KRbMg3GeP4 in #3, uniaxial [001] strain of -2.4% by r2SCAN meta-GGA => average volume per atom 24.9 Å³/atom
HgGaAlTe3Se in #1 by r2SCAN meta-GGA => average volume per atom 31.2 Å³/atom
LaFeGe3 in #107 by DFT (PBEsol) => average volume per atom 18.3 Å³/atom [lab value: volume = 19.01 Å³/atom (295 K, diffraction)]
Zr4N in Pm-3m by PET-OMAD-S (machine-learned potential) => average volume per atom 18.4 Å³/atom
Au2N2C2SO in #6, (001) plane strained biaxially by +3% by HSE06+D3 => average volume per atom 19.6 Å³/atom
YZrZn6 in #187 by MACE-MPA-0 (machine-learned potential) => average volume per atom 17.5 Å³/atom
AgSn in #63 by DFT (PBEsol) => average volume per atom 21.4 Å³/atom
CdPbF6 in R-3 by DFT-LDA => average volume per atom 13.5 Å³/atom
Nb2Ru in #164 by DFT-LDA => average volume per atom 15.9 Å³/atom
ordered ReAs1.5P2.5 in #1 by DFT (PBEsol) => average volume per atom 17.0 Å³/atom
RuRh5 in #10 by vdW-DF2 => average volume per atom 15.2 Å³/atom
Cu2InAlS2Se2 in #1 by DFT (PBEsol) => average volume per atom 20.9 Å³/atom
YbPdCu4 in #216 by HSE06 hybrid DFT => average volume per atom 15.0 Å³/atom
Cd2Hg2Se3Te in #156 by HSE06 hybrid DFT => average volume per atom 30.7 Å³/atom
AlIn5As6 in #162 by r2SCAN meta-GGA => average volume per atom 22.5 Å³/atom
Mo3Rh2Co in #187, P = 8 GPa by PET-OMat-S (machine-learned potential) => average volume per atom 13.8 Å³/atom